{"compound": "WMoS₂Te₂", "space_group": "P6̄m2", "method": "rVV10", "cell parameter a [angstrom]": 3.386, "c [angstrom]": 13.43}
{"compound": "GaAlB₂N₄", "space_group": "Cm", "system": "Mg at the Ga position, 1 in 4", "method": "DFT (PBEsol)", "cell parameter a [angstrom]": 10.53, "cell length b [angstrom]": 2.810, "c [angstrom]": 5.060, "average bond length at the dopant site (4 nearest neighbors) [angstrom]": 1.938, "ΔV/V (per-atom volumes) [%]": 0.432}
{"compound": "CaPbTi2O6", "space_group": "P4mm", "system": "Ba substituting for Pb, 1 in 4", "method": "DFT (PBE)", "cell parameter a [angstrom]": 3.817, "c [angstrom]": 9.197, "average bond length at the dopant site (8 nearest neighbors) [angstrom]": 2.776, "ΔV/V (per-atom volumes) [%]": 0.267}
{"compound": "aluminium diboride (AlB₂)", "space_group": "P6/mmm", "method": "DFT (PBEsol)", "cell parameter a [angstrom]": 2.999, "c [angstrom]": 3.262, "measured": "a = 3.009, c = 3.262 Å (AlB2 type)"}
{"compound": "TaNbN", "space_group": "P31m", "system": "C substituting for N (site 1 of 2), 1 in 9", "method": "r2SCAN meta-GGA", "cell parameter a [angstrom]": 5.310, "c [angstrom]": 4.956, "average bond length at the dopant site (6 nearest neighbors) [angstrom]": 2.170, "ΔV/V (per-atom volumes) [%]": 0.338}
{"compound": "tin germanide (SnGe₃)", "space_group": "Pmn2₁", "method": "r2SCAN meta-GGA", "cell parameter a [angstrom]": 4.163, "cell length b [angstrom]": 13.68, "c [angstrom]": 7.237}
{"compound": "MgCu4Sn", "space_group": "F-43m", "method": "DFT (PBE)", "cell parameter a [angstrom]": 7.087, "measured": "a = 7.042 Å"}
{"compound": "zirconium cobalt silicide (Zr₄Co₇Si₆)", "space_group": "Im3̄m", "system": "Sn at the Si position, 8.33% Sn", "method": "DFT (PBEsol)", "cell parameter a [angstrom]": 7.706, "average bond length at the dopant site (10 nearest neighbors) [angstrom]": 2.712, "ΔV/V (per-atom volumes) [%]": 1.944}
{"compound": "marcasite iron ditelluride", "method": "DFT (PBE)", "cell parameter a [angstrom]": 5.259, "cell length b [angstrom]": 6.257, "c [angstrom]": 3.894, "measured": "a = 5.26 Å (ε, oP6, on the paper's own axes)"}
{"compound": "elemental silver (Ag)", "system": "Pd on a lattice site, 1 in 27", "method": "DFT (PBEsol)", "cell parameter a [angstrom]": 4.041, "average bond length at the dopant site (12 nearest neighbors) [angstrom]": 2.845, "ΔV/V (per-atom volumes) [%]": -0.633}
{"compound": "Hg3AsSe3SI", "space_group": "P63mc", "method": "r²SCAN+D3(BJ)", "cell parameter a [angstrom]": 7.712, "c [angstrom]": 9.897, "theoretical density [g/cm^3]": 6.988, "average nearest-neighbor distance [angstrom]": 2.528, "average interlayer spacing [angstrom]": 4.948}
{"compound": "hafnium zirconium selenide (HfZrSe₄)", "system": "two-dimensional crystal", "method": "DFT (PBE)", "cell parameter a [angstrom]": 3.784, "cell length b [angstrom]": 6.555, "average nearest-neighbor distance [angstrom]": 2.690, "thickness between the outermost atoms [angstrom]": 3.159, "average distance between Se and its 3 nearest neighbours [angstrom]": 2.695}
{"compound": "WMoS₂Se₂", "space_group": "P3m1", "system": "Te at the S position (next to 3 Mo), 1 in 8", "method": "PBE+D3(BJ)", "cell parameter a [angstrom]": 3.231, "c [angstrom]": 12.66, "average bond length at the dopant site (3 nearest neighbors) [angstrom]": 2.695, "ΔV/V (per-atom volumes) [%]": 2.889}
{"compound": "intermetallic Co₂Al₅", "space_group": "C2/m", "method": "DFT (PBE)", "cell parameter a [angstrom]": 8.469, "cell length b [angstrom]": 3.627, "c [angstrom]": 6.151, "theoretical density [g/cm^3]": 4.478, "average nearest-neighbor distance [angstrom]": 2.560, "lattice angle β of the conventional cell [deg]": 97.19, "measured": "Co2Al5 (P63/mmc): density 4.329 g/cm³ (X-ray)"}
{"compound": "Fe2CoNi", "space_group": "P4/mmm", "system": "Zn substituting for Co, 12.5% Zn", "method": "DFT (PBE)", "cell parameter a [angstrom]": 2.927, "c [angstrom]": 5.407, "average bond length at the dopant site (14 nearest neighbors) [angstrom]": 2.655, "ΔV/V (per-atom volumes) [%]": 0.574}
{"compound": "strontium titanium oxide (SrTiO₃)", "space_group": "Amm2", "method": "DFT (PBEsol)", "cell parameter a [angstrom]": 3.889, "cell length b [angstrom]": 5.510, "c [angstrom]": 5.515}